Computed values

Crystal; Symmetry; System; Theory; Remark; Work function [eV]; experiment
Au; Fm-3m; (001) surface plane, 6.1 Å slab; PBEsol; -; 5.28; work function = 5.47 eV (fcc, single crystal, (001) face)
AuAg3; -; (0001) film, about 7 Å thick, with Pt for the outermost Ag; PBEsol; -; 5.88; -
hcp Zn; -; (0001) surface plane, 10.2 Å slab; PBE+D4; -; 4.25; work function = 4.26 eV ((0001) face, photoelectric)
BiIn2Sb; P4mm; 2D sheet, number of layers: 2; vdW-DF-cx; doubtful; 4.07; -
Hf3Se8Ta; C2/m; 2D sheet, 1-layer slab; LDA; -; 5.36; -
W3S4Se2; -; Sb substituting for Se in a sheet, 25% Sb; PBEsol; doubtful; 5.69; -
C54 TiSi2; Fddd; (100) surface, 7.1 Å film; PBEsol; -; 3.99; TiSi2 (Fddd): work function = 3.95 eV
WRuO4; -; (100) film, about 10 Å thick ({110} on the underlying tetragonal axes), with S for the outermost O; r2SCAN+rVV10; -; 4.97; -
HfNbCN; P3m1; (11-20) surface, 7.7 Å film; PBEsol; -; 3.91; -
HfSi; -; (100) slab, ~10 Å thick, outermost Hf replaced by Ti; PBEsol; -; 3.18; -
cubic BAs; F-43m; (110) surface, 5.1 Å film; r2SCAN; doubtful; 5.71; -
bcc Ta; -; (110) surface plane, 20.9 Å slab; PBE; -; 4.74; work function = 4.8 eV (bcc, (110) face)
AlB2-type Si2Y; -; (11-20) surface plane, 10.2 Å slab; PBE; -; 3.79; Si2Y (phase not stated): work function = 3.26 eV
rutile CrO2; P42/mnm; (100) surface, 8.8 Å film; PBEsol; -; 6.01; -
MoP; P63/mmc; (10-10) surface plane, 11.1 Å slab; PW91; -; 4.80; -
CN2Nb3; Immm; (001) surface plane, 4.7 Å slab; PBE; -; 3.62; -
MoSi4W; C2/m; (100) surface plane, 15.7 Å slab; optB88-vdW; -; 4.70; -
BaNiS2; P4/nmm; (100) surface plane, 8.7 Å slab; r2SCAN; -; 3.98; -
SrHf5; P2/m; (110) surface, 8.3 Å film; r2SCAN; -; 2.99; -
CoNiPt; P3m1; (11-20) surface plane, 4.0 Å slab; PBE; -; 4.83; -
TaS2; -; neutral S vacancy in a sheet, 36-atom cell; PBEsol; doubtful; 5.10; -
CoO2Pd delafossite; -; (11-20) surface plane, 4.3 Å slab; PBEsol+U; -; 4.87; CoO2Pd (R-3m): work function = 7.8 eV (single crystal, (0001) face, scanning tunnelling microscopy)
Pt8Ti; I4/mmm; (001) surface plane, 7.9 Å slab; r2SCAN; -; 5.28; -
AlCu; R-3m; (11-20) surface plane, 9.6 Å slab; PBEsol; -; 4.36; -